Relaxed structures from a DFT study of interstitial Mg in AlSb (F-43m)

They can include metastable forms, forms that only their symmetry keeps from distorting, and reference structures, such as a clean host or a free molecule. Many lattices were held, and may come from another functional.

A supercell with the defect (32 Al, 1 Mg and 32 Sb atoms, charge +2), relaxed in r2SCAN:
65
Lattice="0 12.3673 0 -12.3673 0 0 0 0 12.3673" pbc="T T T"
Al -3.091 3.108 0.022
Al -0.029 6.184 0.022
Al -9.256 9.271 0.021
Al -6.192 12.347 0.024
Al -9.184 3.19 0.098
Al -0.095 12.27 0.096
Sb -10.824 1.546 1.546
Sb -4.638 1.54 1.535
Sb -10.822 7.723 1.534
Sb -4.64 7.73 1.549
Sb -1.562 4.648 1.562
Sb -7.663 4.696 1.605
Sb -7.725 10.809 1.561
Sb -1.605 10.755 1.604
Al -3.113 0.006 3.109
Al -6.156 3.079 3.112
Al -0.026 3.11 3.095
Al -9.289 6.198 3.109
Al -3.1 6.196 3.101
Al -12.347 9.256 3.112
Al -6.182 9.264 3.099
Al -9.254 12.351 3.098
Sb -7.731 1.548 4.639
Sb -1.547 1.545 4.638
Sb -10.82 4.622 4.636
Sb -4.642 4.653 4.642
Sb -7.733 7.73 4.639
Sb -1.545 7.73 4.638
Sb -10.824 10.839 4.642
Sb -4.638 10.807 4.635
Al -6.155 0.014 6.161
Al -9.251 3.112 6.183
Al -3.118 3.082 6.162
Al -12.346 6.205 6.162
Al -6.183 6.198 6.181
Al -9.292 9.261 6.166
Al -3.099 9.264 6.176
Al -0.028 12.351 6.184
Sb -10.822 1.547 7.731
Sb -4.641 1.552 7.743
Sb -7.724 4.656 7.724
Sb -1.606 4.7 7.662
Sb -10.825 7.737 7.744
Sb -4.639 7.731 7.729
Sb -7.665 10.765 7.666
Sb -1.563 10.812 7.718
Al -0.094 3.193 9.176
Al -9.182 12.269 9.177
Al -6.191 3.114 9.256
Al -9.258 6.193 9.26
Al -3.113 6.199 9.287
Al -6.161 9.262 9.291
Al -0.029 9.277 9.257
Al -3.094 12.352 9.255
Mg -10.823 1.547 10.82
Sb -7.74 1.546 10.823
Sb -1.537 1.548 10.819
Sb -10.824 4.639 10.824
Sb -4.635 4.621 10.82
Sb -7.733 7.732 10.823
Sb -1.545 7.729 10.822
Sb -10.822 10.822 10.822
Sb -4.64 10.84 10.826
Al -6.159 6.2 12.35
Al -3.117 9.258 12.352

A supercell with the defect (108 Al, 1 Mg and 108 Sb atoms, charge +2), relaxed in r2SCAN:
217
Lattice="0 18.5509 0 -18.5509 0 0 0 0 18.5509" pbc="T T T"
Al -6.196 0 0.001
Al -9.271 3.094 0
Al -3.103 3.11 0.026
Al -6.183 6.18 -0.001
Al -0.027 6.192 0.027
Al -15.464 9.291 0.005
Al -3.094 9.277 0.004
Al -12.365 12.366 0.005
Al -6.19 12.362 -0.002
Al -0.005 12.369 0.006
Al -15.434 15.451 0.027
Al -9.274 15.456 0.004
Al -12.358 18.526 0.026
Al -15.362 3.189 0.096
Al -0.102 18.446 0.103
Sb -17.006 1.544 1.546
Sb -10.82 1.547 1.544
Sb -4.643 1.538 1.545
Sb -7.729 4.637 1.546
Sb -17.005 7.732 1.544
Sb -4.641 7.728 1.543
Sb -13.913 10.824 1.549
Sb -7.73 10.821 1.546
Sb -1.547 10.821 1.547
Sb -17.005 13.913 1.548
Sb -10.82 13.911 1.547
Sb -7.731 17.003 1.548
Sb -1.564 4.649 1.564
Sb -13.844 4.705 1.607
Sb -10.809 7.744 1.555
Sb -4.651 13.898 1.556
Sb -1.618 16.928 1.618
Sb -13.901 16.993 1.568
Al -3.124 0.01 3.125
Al -12.338 3.079 3.123
Al -6.186 3.096 3.095
Al -0.025 3.115 3.102
Al -15.471 6.214 3.12
Al -9.269 6.187 3.093
Al -3.113 6.198 3.113
Al -12.365 9.284 3.095
Al -6.188 9.271 3.088
Al -0.005 9.278 3.094
Al -15.453 12.368 3.098
Al -9.274 12.365 3.093
Al -3.096 12.358 3.097
Al -18.535 15.429 3.13
Al -12.353 15.44 3.114
Al -6.19 15.456 3.096
Al -15.436 18.531 3.109
Al -9.274 18.546 3.094
Sb -7.731 1.545 4.637
Sb -1.546 1.546 4.641
Sb -13.92 1.555 4.647
Sb -17.004 4.636 4.639
Sb -4.648 4.638 4.648
Sb -13.907 7.744 4.65
Sb -7.73 7.731 4.64
Sb -1.546 7.731 4.64
Sb -17.005 10.821 4.637
Sb -10.82 10.824 4.64
Sb -4.641 10.808 4.634
Sb -7.731 13.91 4.638
Sb -17.012 17.016 4.649
Sb -10.82 17.006 4.642
Sb -10.81 4.648 4.651
Sb -13.917 13.912 4.652
Sb -1.554 13.898 4.653
Sb -4.652 16.996 4.656
Al -12.366 -0.001 6.186
Al -6.191 0.003 6.19
Al -0.006 0.005 6.196
Al -15.463 3.099 6.194
Al -9.27 3.092 6.188
Al -3.096 3.097 6.188
Al -12.365 6.189 6.189
Al -6.19 6.189 6.19
Al -0.004 6.186 6.186
Al -15.461 9.281 6.189
Al -9.276 9.277 6.184
Al -3.093 9.274 6.185
Al -18.549 12.361 6.19
Al -12.365 12.364 6.188
Al -6.186 12.357 6.176
Al -15.459 15.463 6.191
Al -9.274 15.457 6.184
Al -3.096 15.452 6.192
Sb -17.006 1.549 7.732
Sb -10.822 1.547 7.73
Sb -4.637 1.545 7.73
Sb -13.912 4.64 7.73
Sb -7.731 4.639 7.731
Sb -1.546 4.639 7.731
Sb -17.004 7.727 7.73
Sb -10.82 7.731 7.731
Sb -4.639 7.731 7.73
Sb -13.912 10.82 7.73
Sb -7.73 10.819 7.729
Sb -1.546 10.818 7.728
Sb -17.006 13.915 7.731
Sb -10.819 13.911 7.728
Sb -4.641 13.898 7.724
Sb -13.912 17.007 7.731
Sb -7.73 17.002 7.728
Sb -1.548 17.002 7.73
Al -15.456 0.005 9.268
Al -9.268 0.002 9.268
Al -12.363 3.099 9.273
Al -6.19 3.09 9.269
Al -0.001 3.095 9.272
Al -15.453 6.188 9.274
Al -9.274 6.187 9.274
Al -3.093 6.187 9.27
Al -18.548 9.28 9.269
Al -12.365 9.277 9.273
Al -6.184 9.276 9.275
Al -15.46 12.361 9.268
Al -9.274 12.366 9.273
Al -3.095 12.358 9.27
Al -6.188 15.447 9.264
Al -12.364 15.456 9.268
Al -0.004 15.458 9.273
Al -3.096 18.544 9.273
Sb -13.914 1.548 10.82
Sb -7.729 1.544 10.823
Sb -1.545 1.546 10.818
Sb -17.005 4.637 10.821
Sb -10.819 4.639 10.82
Sb -4.652 4.645 10.807
Sb -13.913 7.734 10.821
Sb -7.73 7.731 10.82
Sb -1.552 7.743 10.81
Sb -17.004 10.821 10.822
Sb -10.82 10.82 10.819
Sb -4.639 10.821 10.821
Sb -13.907 13.899 10.806
Sb -7.728 13.909 10.819
Sb -1.544 13.902 10.811
Sb -17.004 17.015 10.815
Sb -10.807 16.997 10.806
Sb -4.645 16.995 10.809
Al -12.333 0.016 12.332
Al -3.124 3.078 12.334
Al -18.532 6.221 12.34
Al -15.476 15.429 12.329
Al -3.108 15.437 12.342
Al -15.431 3.122 12.359
Al -9.272 3.097 12.364
Al -12.346 6.207 12.354
Al -6.188 6.187 12.365
Al -15.454 9.281 12.366
Al -9.27 9.282 12.363
Al -3.094 9.282 12.366
Al -12.365 12.362 12.362
Al -6.184 12.366 12.365
Al -0.004 12.363 12.364
Al -9.268 15.456 12.363
Al -6.184 18.541 12.36
Al -0.025 18.529 12.357
Sb -1.611 4.705 13.841
Sb -13.841 16.932 13.835
Sb -17.002 1.547 13.913
Sb -10.819 1.546 13.916
Sb -4.64 1.544 13.912
Sb -7.729 4.639 13.912
Sb -13.899 4.661 13.904
Sb -17.008 7.744 13.924
Sb -10.816 7.744 13.916
Sb -4.65 7.742 13.908
Sb -13.913 10.826 13.913
Sb -7.728 10.822 13.913
Sb -1.547 10.822 13.914
Sb -17.005 13.912 13.914
Sb -10.808 13.9 13.903
Sb -4.64 13.911 13.913
Sb -7.73 17.004 13.912
Sb -1.563 16.99 13.894
Al -12.357 3.119 15.434
Al -0.098 3.191 15.361
Al -15.435 6.204 15.44
Al -0.026 15.45 15.432
Al -15.356 18.447 15.355
Al -3.103 18.525 15.433
Al -9.27 0 15.458
Al -6.192 3.087 15.453
Al -9.273 6.189 15.452
Al -3.122 6.21 15.473
Al -12.365 9.286 15.456
Al -6.189 9.281 15.461
Al -0.002 9.29 15.467
Al -15.459 12.366 15.458
Al -9.268 12.363 15.459
Al -3.095 12.365 15.454
Al -12.335 15.428 15.471
Al -6.186 15.458 15.454
Mg -17.005 1.54 17.003
Sb -13.913 1.544 17.003
Sb -7.732 1.546 17.005
Sb -1.545 1.543 17.005
Sb -17.005 4.639 17.005
Sb -10.819 4.638 17.005
Sb -4.64 4.623 16.999
Sb -13.918 7.746 17.011
Sb -7.728 7.726 17.005
Sb -1.544 7.731 17.005
Sb -17.008 10.835 17.011
Sb -10.821 10.824 17.006
Sb -4.636 10.821 17.006
Sb -13.915 13.913 17.005
Sb -7.729 13.915 17.005
Sb -1.545 13.912 17.006
Sb -17.005 17.003 17.004
Sb -10.82 17.008 17.004
Sb -4.644 17.012 17.008
Al -12.337 6.221 18.533
Al -9.269 9.281 18.548
Al -3.128 15.427 18.535

A supercell with the defect (32 Al, 1 Mg and 32 Sb atoms, charge +2), relaxed in HSE06 with r2SCAN's correction to the forces for the k-mesh:
65
Lattice="0 12.3073 0 -12.3073 0 0 0 0 12.3073" pbc="T T T"
Al -3.075 3.096 0.019
Al -0.022 6.156 0.02
Al -9.212 9.231 0.021
Al -6.153 12.287 0.022
Al -9.131 3.177 0.1
Al -0.103 12.209 0.1
Sb -10.774 1.541 1.533
Sb -4.613 1.538 1.529
Sb -1.551 4.627 1.549
Sb -10.77 7.691 1.53
Sb -4.621 7.693 1.544
Sb -7.684 10.759 1.55
Sb -7.627 4.68 1.604
Sb -1.605 10.702 1.604
Al -3.098 0.013 3.099
Al -6.131 3.062 3.098
Al -0.023 3.099 3.078
Al -9.247 6.173 3.098
Al -3.086 6.163 3.083
Al -12.292 9.21 3.099
Al -6.152 9.223 3.087
Al -9.213 12.29 3.076
Sb -7.703 1.539 4.615
Sb -1.531 1.539 4.615
Sb -10.771 4.605 4.617
Sb -4.618 4.623 4.616
Sb -7.694 7.69 4.62
Sb -1.547 7.694 4.615
Sb -10.77 10.78 4.616
Sb -4.617 10.762 4.616
Al -6.131 0.017 6.131
Al -3.099 3.065 6.131
Al -12.293 6.179 6.131
Al -6.151 6.16 6.149
Al -9.247 9.213 6.134
Al -3.085 9.224 6.15
Al -9.212 3.096 6.154
Al -0.022 12.288 6.153
Sb -1.604 4.683 7.625
Sb -7.627 10.706 7.627
Sb -10.771 1.538 7.7
Sb -4.615 1.541 7.701
Sb -7.684 4.622 7.685
Sb -10.769 7.694 7.703
Sb -4.62 7.692 7.688
Sb -1.55 10.76 7.683
Al -0.099 3.181 9.128
Al -9.13 12.208 9.131
Al -6.153 3.096 9.213
Al -9.212 6.154 9.211
Al -3.099 6.176 9.244
Al -6.134 9.211 9.247
Al -0.02 9.232 9.211
Al -3.077 12.289 9.21
Mg -10.77 1.539 10.77
Sb -7.699 1.537 10.771
Sb -1.531 1.54 10.766
Sb -10.772 4.609 10.772
Sb -4.614 4.605 10.77
Sb -7.704 7.692 10.77
Sb -1.531 7.693 10.769
Sb -10.771 10.776 10.771
Sb -4.615 10.78 10.769
Al -6.133 6.175 12.291
Al -3.101 9.209 12.293

A supercell with the defect (32 Al, 1 Mg and 32 Sb atoms, charge +2), relaxed in PBEsol with r2SCAN's correction to the forces for the k-mesh:
65
Lattice="0 12.3379 0 -12.3379 0 0 0 0 12.3379" pbc="T T T"
Al -3.081 3.103 0.018
Al -0.019 6.166 0.018
Al -9.235 9.257 0.018
Al -6.172 12.319 0.018
Al -9.15 3.188 0.103
Al -0.103 12.235 0.103
Sb -10.796 1.542 1.533
Sb -4.627 1.542 1.529
Sb -10.796 7.711 1.529
Sb -4.627 7.711 1.549
Sb -1.554 4.639 1.554
Sb -7.639 4.699 1.615
Sb -1.615 10.723 1.615
Sb -7.699 10.784 1.554
Al -3.107 0.018 3.107
Al -6.146 3.066 3.107
Al -0.019 3.103 3.081
Al -9.271 6.192 3.107
Al -3.092 6.176 3.092
Al -12.32 9.231 3.107
Al -6.161 9.246 3.092
Al -9.235 12.319 3.081
Sb -7.725 1.542 4.627
Sb -1.529 1.542 4.627
Sb -10.796 4.613 4.627
Sb -4.627 4.633 4.627
Sb -7.705 7.711 4.627
Sb -1.549 7.711 4.627
Sb -10.796 10.809 4.627
Sb -4.627 10.789 4.627
Al -6.146 0.018 6.146
Al -3.107 3.066 6.146
Al -12.32 6.192 6.146
Al -9.271 9.231 6.146
Al -9.235 3.103 6.172
Al -6.161 6.176 6.161
Al -3.092 9.246 6.161
Al -0.019 12.319 6.172
Sb -1.615 4.699 7.639
Sb -7.639 10.723 7.639
Sb -10.796 1.542 7.721
Sb -4.627 1.542 7.725
Sb -7.699 4.639 7.699
Sb -10.796 7.711 7.725
Sb -4.627 7.711 7.705
Sb -1.554 10.784 7.699
Al -6.172 3.103 9.235
Al -0.103 3.188 9.15
Al -9.235 6.166 9.235
Al -0.019 9.257 9.235
Al -9.15 12.235 9.15
Al -3.081 12.319 9.235
Al -3.107 6.192 9.271
Al -6.146 9.231 9.271
Mg -10.796 1.542 10.796
Sb -7.721 1.542 10.796
Sb -1.533 1.542 10.796
Sb -10.796 4.617 10.796
Sb -4.627 4.613 10.796
Sb -7.725 7.711 10.796
Sb -1.529 7.711 10.796
Sb -10.796 10.805 10.796
Sb -4.627 10.809 10.796
Al -6.146 6.192 12.32
Al -3.107 9.231 12.32
